First-principles data

- tetragonal CoAgAl2 in P4/mmm, -2.4% (001) biaxial strain: DFT (PBE) electronic density of states near the Fermi level (within about 0.2 eV) 0.356 states/eV per atom, near-EF spin polarization 26.17 %, largest on-site spin moment 0.441 μB
- CsCl-type RbCl, -1% (110) biaxial strain: DFT (PBEsol) volume 29 Å³ per atom; vs expt.: unstrained RbCl (Fm-3m): volume = 35.60 Å³/atom (diffraction)
- tetragonal CaCu2Ge2 in I4/mmm, at the lattice parameters of CeCu2Ge2: DFT (PBEsol) average nearest-neighbor distance 2.561 Å, mean Ca-site bond distance (CN = 16) 3.193 Å
- cotunnite HfO2 in Pnma, +2% equibiaxial strain in (010), other strain components zero: DFT (PBE) average nearest-neighbor distance 2.162 Å, min. Hf–1NN distance 2.160 Å, longest Hf–neighbour distance in the first coordination sphere 2.265 Å
- orthorhombic Nb2PtPdSi2 in Pmn2_1, +3% equibiaxial strain in (001), other strain components zero: PET-OMat-S (machine-learned potential) strain energy 36.53 meV/atom, mean in-plane stress σ∥ (positive = tensile) 11.79 GPa
- monoclinic PbGe3Si2N8 in Pm, uniaxial [010] strain of -1.2%: DFT (PBE) electron effective mass m* 0.34 m0
- rhombohedral AlAu in R-3m: MS2 (remark: doubtful) avg. Fermi velocity vF 11.23 10⁵ m/s
- tetragonal TaWCo6 in P4/mmm, +1.6% (001) biaxial strain: DFT (PBEsol) electronic density of states near the Fermi level (within about 0.2 eV) 0.990 states/eV per atom, strain energy 7.904 meV/atom, mean in-plane stress σ∥ (positive = tensile) 6.818 GPa
- orthorhombic Sn3MgO4 in Amm2, -0.8% (001) biaxial strain: PET-MAD-S 1.6+D3(BJ) (machine-learned potential) strain energy 1.346 meV/atom, mean in-plane stress σ∥ (positive = tensile) -1.570 GPa
- trigonal K2W3O9 in P-3m1: DFT (PBEsol) volume 13 Å³ per atom
- TiNbC2 in P4/mmm: DFT (PBE) electronic density of states near the Fermi level (within about 0.2 eV) 0.320 states/eV per atom, avg. Fermi velocity vF 6.259 10⁵ m/s
- orthorhombic NiSi in Pmmn, uniaxial [010] strain of +3.6%: PW91 electronic density of states near the Fermi level (within about 0.2 eV) 0.286 states/eV per atom, avg. Fermi velocity vF 5.598 10⁵ m/s